First-principles data

SrIr2S4 in Fd-3m by r²SCAN -> volume 21.4 A^3/atom
Li2BeH(NH2)3 in P1 by HSE -> volume 8.1 A^3/atom
Na3TiF6 in P21/c by r²SCAN -> volume 12.6 A^3/atom
rock-salt manganese monoxide in Fm-3m by PBE+U -> volume 11.5 A^3/atom; vs measured: volume = 10.98 Å³/atom (diffraction)
Fe3CrO6 in C2 by r2SCAN+U -> volume 10.8 A^3/atom
AgMnCrO4 in Imma by r2SCAN+U -> volume 11.3 A^3/atom
Ta3Fe3C in Fd-3m by r²SCAN -> volume 13.3 A^3/atom
Ca3Bi6Te2Cl8 in R-3m by r2SCAN+rVV10 -> volume 31.7 A^3/atom
CaYAlO4 (CALYO) in Cmcm by r²SCAN -> volume 11.2 A^3/atom
Cs2InGaBr6 in Fm-3m by rev-vdW-DF2 -> volume 35.5 A^3/atom
stishovite (silicon dioxide) in P42/mnm, no spin by r²SCAN -> volume 7.8 A^3/atom; vs measured: SiO2 (P42/mnm): volume = 7.75 Å³/atom (diffraction)
BaNiO2 in Cmcm by r2SCAN+rVV10 -> volume 15.4 A^3/atom; vs measured: volume = 15.58 Å³/atom (diffraction)